Crystal; Symmetry; System; Theory; Remark; Result; lab value
Cu2InAlO4; R-3m, rhombohedral; -; GGA-PBE; doubtful; directionally averaged hole effective mass (harmonic mean) 2.241 m_e; -
α-lithium aluminium oxide; R-3m, rhombohedral; -0.75% equibiaxial strain in (0001); PBE+D4; -; "directionally averaged hole effective mass (harmonic mean) 1.718 m_e; strain energy Es 1.405 meV per atom; mean in-plane stress (negative in compression) -3.812 GPa"; -
Ca2ScTaO6; P4/mmm, tetragonal; -; GGA-PBEsol; doubtful; directionally averaged hole effective mass (harmonic mean) 0.714 m_e; -
ZrTi3O8; P-4m2, tetragonal; -; GGA-PBE; doubtful; directionally averaged hole effective mass (harmonic mean) 2.635 m_e; -
KLi3H8N4; I-4, tetragonal; -; GGA-PBEsol; doubtful; directionally averaged hole effective mass (harmonic mean) 5.091 m_e; -
CsRbCl2; P4/mmm, tetragonal; -; rSCAN; doubtful; directionally averaged hole effective mass (harmonic mean) 1.345 m_e; -
cubic caesium lead bromide; -; +3% [110]/[001] shear strain; PBEsol+D3(BJ); -; directionally averaged hole effective mass (harmonic mean) 0.146 m_e; unstrained CsPbBr3 (Pnma): hole mass 0.26 m_e (angle-resolved photoelectron spectroscopy)
Rb2PbO2; P212121, orthorhombic; -; GGA-PBEsol; -; "directionally averaged hole effective mass (harmonic mean) 2.890 m_e; VRH shear modulus G 12.36 GPa; Hill-averaged Young's modulus 30.61 GPa; Poisson's ratio νH in the Hill approximation 0.238; aggregate compressional wave velocity VP 2.546 km s⁻¹"; -
CaVAsO6; Cm, monoclinic; -; GGA-PBEsol; doubtful; directionally averaged hole effective mass (harmonic mean) 6.108 m_e; -
cubic BaSnO3; Pm-3m; -; GLLB-SC; doubtful; directionally averaged hole effective mass (harmonic mean) 1.305 m_e; -
tin(IV) oxide (SnO2); Fd-3m, cubic; -; GGA-PBEsol; doubtful; directionally averaged hole effective mass (harmonic mean) 3.047 m_e; -
KAuS; Cmcm; -2.4% uniaxial strain along [001], other dimensions held; GGA-PBEsol; -; directionally averaged hole effective mass (harmonic mean) 0.818 m_e; -
CsCl-type caesium iodide; Pm-3m, cubic; -; r²SCAN; -; "directionally averaged hole effective mass (harmonic mean) 1.009 m_e; VRH shear modulus G 7.49 GPa; Hill-averaged Young's modulus 18.67 GPa; C11 24.27 GPa; C12 6.24 GPa"; shear modulus 7.1 GPa (cubic, 293 K, polycrystalline average calculated from single-crystal elastic data), Young's modulus 18 GPa (cubic, polycrystal, 293 K), C11 24.5 GPa (single crystal, 293 K, ultrasonic), C12 6.61 GPa (CsCl type, single crystal, 298 K, adiabatic)
HfGeO4; Cmmm; -; WC; -; directionally averaged hole effective mass (harmonic mean) 1.698 m_e; -
lead(II) zirconate (PbZrO3); I4/m, tetragonal; at the lattice parameters of PbTiO3; r²SCAN; -; directionally averaged hole effective mass (harmonic mean) 1.231 m_e; -
Sn6SiO8; P63mc, hexagonal; -2.4% equibiaxial strain in (0001); mBJ; doubtful; directionally averaged hole effective mass (harmonic mean) 1.195 m_e; -